Calculated properties

Mg<sub>6</sub>Ni<sub>3</sub>Cu<sub>2</sub>Zn<sub>2</sub> (space group I-43m, no. 217) was studied in DFT-PBE, where its average volume per atom equals 15.3 A^3/atom.
Within DFT-PBEsol, double perovskite Cs<sub>2</sub>NaYCl<sub>6</sub> is found to have a ρ of 3.241 g/cm3, a mean nearest-neighbour distance of 2.848 Å, a unit cell dimension a of 10.66 Å and a mean distance between the sodium site and the 6 closest atoms of 2.725 Å. Experimentally, it has a = 10.732 Å (elpasolite (cubic K2NaAlF6 type), powder X-ray diffraction).
Within DFT-PBEsol, a sheet of MoReS4 (on the lattice of MoReSe4) is found to have a DOS near E<sub>F</sub> (about ±0.2 eV) of 0.542 states/eV per atom.
Within WC, Zr<sub>2</sub>AlN MAX phase is found to have a calculated E<sub>gap</sub> of 0.00 eV.
Sc<sub>2</sub>GaN<sub>3</sub> (space group P-3m1, no. 164) was studied in DFT-PBE, where its harmonic mean of the directional hole effective masses equals 0.662 m_0.
Within r2SCAN+rVV10, Ge<sub>2</sub>Ga<sub>2</sub>Te<sub>5</sub> (space group P-3m1, no. 164) (+3% (0001) biaxial strain) is found to have a lattice strain Δd/d<sub>0</sub> of the (0001) planes of -3.154 %.
Ta2O5 (space group Cm) was studied in DFT-PBE, where its calculated E<sub>gap</sub> equals 3.04 eV. As measured, Ta2O5 (phase not stated) has a band gap of 3.9 eV.
WS<sub>3</sub> (space group Pm-3m, no. 221) (+1.2% (111) biaxial strain) was studied in GFN1-xTB (tight binding), where its average volume per atom equals 25.6 A^3/atom.
Within DFT-PBE, SrCu2O2 (space group I41/amd) (-1.6% biaxial strain in the (001) plane) is found to have a unit cell dimension a of 5.463 Å, a c lattice constant of 9.977 Å, a ρ of 5.504 g/cm3, a mean nearest-neighbour distance of 1.983 Å, a smallest first-neighbour distance of copper of 1.859 Å and a longest Cu bond length in the first coordination shell of 1.859 Å. In the lab, unstrained SrCu2O2 (I41/amd) shows a = 5.469, c = 9.826 Å (powder) and a density of 5.54 g/cm³ (single crystal, X-ray density, X-ray diffraction).
MgSnSe<sub>2</sub> (space group P4/nmm, no. 129) was studied in PBE0@PBE, where its calculated minimum vertical band gap equals 1.840 eV.
CsPbI<sub>3</sub> (space group Pm-3m, no. 221) was studied in DFT-PBE, where its G<sub>VRH</sub> equals 7.10 GPa, its VRH Young's modulus equals 18.44 GPa, its elastic constant C<sub>11</sub> equals 35.03 GPa, its elastic constant C<sub>12</sub> equals 5.37 GPa and its elastic constant C<sub>44</sub> equals 4.12 GPa.
Within SevenNet-l3i5 (machine-learned potential), ordered ZrS<sub>1.4</sub>Se<sub>0.6</sub> (space group P3m1, no. 156) (remark: doubtful: it includes the strain energy of another functional's geometry) is found to have a formation enthalpy of -1.43 eV atom⁻¹.
Within DFT-PBE, a two-dimensional (2D) nanosheet of GeBrI (remark: doubtful) is found to have a CBM depth below vacuum of 3.98 eV.
Within DFT-PBE, Ca<sub>2</sub>ZrTiO<sub>6</sub> (space group P4/mmm, no. 123) (with the lattice vectors of Sr<sub>2</sub>ZrTiO<sub>6</sub>) is found to have an elastic constant C<sub>33</sub> of 277.8 GPa and an elastic constant C<sub>44</sub> of 73.00 GPa.
PdNi<sub>6</sub>Cu<sub>2</sub>Sn<sub>3</sub> (space group P-3m1, no. 164) was studied in PET-OMat-S (machine-learned potential), where its elastic constant C<sub>11</sub> equals 239.0 GPa, its elastic constant C<sub>12</sub> equals 125.7 GPa, its elastic constant C<sub>13</sub> equals 91.28 GPa, its elastic constant C<sub>33</sub> equals 265.5 GPa and its elastic constant C<sub>44</sub> equals 24.53 GPa.
Within DFT-PBE, MoPtMn<sub>2</sub> (space group F-43m, no. 216) is found to have a net spin moment of 1.18 μB/atom.
ordered AlP<sub>0.5</sub>As<sub>0.5</sub> (space group P3m1, no. 156) (pressurized to 1.5 GPa) was studied in DFT (LDA), where its average volume per atom equals 20.8 A^3/atom.
NiWO<sub>4</sub> (space group P2/c, no. 13) (under uniaxial strain of +1.2% in the [100] direction) was studied in DFT-PBE, where its harmonic mean of the directional hole effective masses equals 2.522 m_0, its maximum local spin moment equals 1.558 Bohr magnetons, its strain energy equals 0.618 meV atom⁻¹ and its stress along the uniaxial loading direction (positive for tension) equals 1.753 GPa. Experiment gives unstrained NiWO4 (P2/c) an ordered moment of 2.25 μB (single crystal, for Ni, single-crystal neutron diffraction).
Within optB88-vdW, Sn<sub>4</sub>ZrSe<sub>10</sub> (space group P-3m1, no. 164) (with the lattice vectors of Sn<sub>4</sub>GeSe<sub>10</sub>) is found to have a calculated E<sub>gap</sub> of 0.28 eV.
Within revTPSS, Sn3C2Ge (space group P63mc) (-2.25% biaxial strain in the (0001) plane) is found to have a DOS near E<sub>F</sub> (about ±0.4 eV) of 0.331 states/eV per atom, a strain energy of 5.978 meV atom⁻¹ and a direction-averaged in-plane stress σ<sub>ip</sub> (positive for tension) of -0.777 GPa.
Bi<sub>2</sub>PbSnO<sub>6</sub> (space group R-3, no. 148) was studied in MACE-MPA-0 (machine-learned potential), where its wavenumber of the lowest-lying optical phonon at the Brillouin zone centre (negative if imaginary) equals 51.73 cm-1.
rutile GeO<sub>2</sub> (space group P4<sub>2</sub>/mnm, no. 136) was studied in DFT-PBEsol, where its formation enthalpy equals -1.75 eV atom⁻¹. As measured, it has a formation enthalpy of -580.1 kJ/mol (298.15 K).
Within HSE06@PBE, SnGeBi<sub>4</sub>Te<sub>8</sub> (space group C2/m, no. 12) is found to have a calculated E<sub>gap</sub> of 0.69 eV.
Within DFT-HSE06, Cs5RbI6 (space group P2/m) is found to have a calculated minimum vertical band gap of 4.685 eV.
Within rSCAN, TiSO<sub>5</sub> (space group Pnma, no. 62) is found to have an average volume per atom of 13.6 A^3/atom. Experimentally, it has a volume of 12.95 Å³/atom (298 K, diffraction).
HfZrTi2O8 (space group Pm) was studied in DFT-PBEsol, where its average electron effective mass equals 1.60 m_0.
Within DFT-PBEsol, NiCu (space group P-6m2) (on the lattice of NiPt) is found to have an average band velocity magnitude at E<sub>F</sub> of 2.616 10⁵ m/s, a maximum local spin moment of 0.178 Bohr magnetons, a polarization-averaged intraband plasma energy of 4.516 eV, an intraband plasma frequency ω<sub>p</sub> (E ∥ ab) of 4.881 eV, a direction-averaged ρλ of 8.760 10⁻¹⁶ Ω m² and an in-plane ρλ product of 7.372 10⁻¹⁶ Ω m².
ordered Sc<sub>0.8</sub>Al<sub>0.2</sub>N (space group C2/m, no. 12) was studied in DFT-PBE, where its formation enthalpy equals -1.71 eV atom⁻¹.
BeCd<sub>2</sub>Se<sub>2</sub>Te (space group P3m1, no. 156) was studied in PET-OMAD-S (machine-learned potential), where its G<sub>VRH</sub> equals 19.53 GPa, its VRH Young's modulus equals 52.13 GPa, its elastic constant C<sub>11</sub> equals 79.01 GPa, its elastic constant C<sub>12</sub> equals 36.12 GPa, its elastic constant C<sub>13</sub> equals 36.22 GPa and its elastic constant C<sub>33</sub> equals 101.3 GPa.
Within PET-MAD-S 1.6 (machine-learned potential), ZrNb<sub>5</sub>N<sub>6</sub> (space group R32, no. 155) (+1.5% (10-10) biaxial strain) is found to have a strain energy of 8.036 meV atom⁻¹ and a direction-averaged in-plane stress σ<sub>ip</sub> (positive for tension) of 7.903 GPa.
alpha-quartz SiO<sub>2</sub> (space group P3<sub>2</sub>21, no. 154) (-1% (0001) biaxial strain) was studied in HSE06@PBE, where its calculated E<sub>gap</sub> equals 7.73 eV. Measurements on unstrained SiO2 (quartz, P3121) find a band gap of 9.0 eV (approximate).
Within DFT-PBE, half-Heusler PdMnSb (space group F-43m, no. 216) (remark: without LO-TO splitting) is found to have an ω<sub>max</sub>(Γ) of 183 cm-1.